First-principles data

At the PET-MAD-S 1.6 (machine-learned potential) level, TaRhCu2 (I4/mmm) shows a volume of 14 Å³/atom.

According to PBEsol+D3(BJ), LaCuO2 (P63/mmc) (-0.5% biaxial strain in the (0001) plane) has a volume of 17 Å³/atom. When unstrained LaCuO2 (R-3m) is measured, the volume is 18.10 Å³/atom (diffraction).

At the r2SCAN+D3(BJ)-ATM level, TlInCl2F4 (C2/m) shows a volume of 18 Å³/atom.

According to r2SCAN+D3(BJ), CaMgAsCl (R-3m) (at 1.5 GPa) has a volume of 23 Å³/atom.

According to PET-OMat-S (machine-learned potential), Cu4TiTe4 (I-42m) has a volume of 24 Å³/atom.

According to mBEEF, LaPdAuAg (R3m) has a volume of 22 Å³/atom.

At the GAM level, ZrPd2Mg (P63/mmc) shows a volume of 19 Å³/atom.

According to rSCAN, B4PAsSb2 (Pmm2) (at 4 GPa) has a volume of 15 Å³/atom.

At the HSEsol level, NaCdBi (F-43m) shows a volume of 29 Å³/atom.

According to DFT (PBEsol), Al7PSb6 (I-4m2) has a volume of 28 Å³/atom.

At the r2SCAN+SOC level, HfSeH2 (Pmn21) (-1% uniaxial strain parallel to [100]) shows a volume of 12 Å³/atom.

At the TM level, Pd5Pt3Si4 (I-42m) shows a volume of 15 Å³/atom.

At the PET-OMAD-S (machine-learned potential) level, CaGe2Si2 (P63/mmc) shows a volume of 20 Å³/atom.

According to DFT (PBEsol), ZnTiF6 (zinc hexafluorotitanate) (Fm-3m) (biaxially strained by +3% in the (001) plane) has a volume of 15 Å³/atom.

According to DFT (PBEsol), AlScGe2O7 (C2) has a volume of 11 Å³/atom.

At the r2SCAN+D3(BJ)-ATM level, Zn2SiO4 (I-42d) (at 6 GPa) shows a volume of 11 Å³/atom. In the lab, Zn2SiO4 (R-3) at ambient pressure shows a volume of 12.52 Å³/atom (diffraction).

At the DFT (PBEsol) level, Zr2AuCu (P4/mmm) shows a volume of 18 Å³/atom.

At the vdW-DF level, RbTlPdF3Br (Pm) (biaxially strained by +1% in the (001) plane) shows a volume of 25 Å³/atom.

At the r2SCAN meta-GGA level, BaHOI (P63mc) (at 1.5 GPa) shows a volume of 25 Å³/atom.

According to DFT-LDA, NiFe2ZnN (P4/mmm) has a volume of 10 Å³/atom.

At the r2SCAN meta-GGA level, In3AlAs2Sb2 (P3m1) (-1% uniaxial strain along [0001]) shows a volume of 30 Å³/atom.

At the DFT (PBEsol) level, ZrMo2O8 (Pmn21) (-1.6% biaxial strain in the (001) plane) shows a volume of 18 Å³/atom. Measurements on unstrained ZrMo2O8 (Pmn21) find a volume of 17.87 Å³/atom (diffraction).

According to r2SCAN meta-GGA, Hf3AlN2 (Immm) has a volume of 15 Å³/atom.

According to HSE03, FrOsF6 (R-3m) has a volume of 21 Å³/atom.

According to mBEEF, Zr3Pd (Pm-3n) has a volume of 20 Å³/atom.

According to HSE12, LaNi4Ge (Cmmm) has a volume of 14 Å³/atom.

At the r2SCAN meta-GGA level, Ba4SiGe (R-3m) shows a volume of 43 Å³/atom.

According to vdW-DF3-opt2, Sr2AuSb (Fm-3m) has a volume of 30 Å³/atom.

According to r2SCAN meta-GGA, HfPd2Si (P63/mmc) has a volume of 16 Å³/atom.

At the SevenNet-l3i5 (machine-learned potential) level, SrGa2S2Se2 (Cccm) shows a volume of 26 Å³/atom.

According to r2SCAN+rVV10, Cs2ZrBr6 (cesium zirconium bromide) (P-3m1) has a volume of 34 Å³/atom.

At the r2SCAN meta-GGA level, CdO (Fm-3m) (-0.75% biaxial strain in the (110) plane) shows a volume of 13 Å³/atom. Experiment gives unstrained CdO (Fm-3m) a volume of 12.94 Å³/atom (diffraction).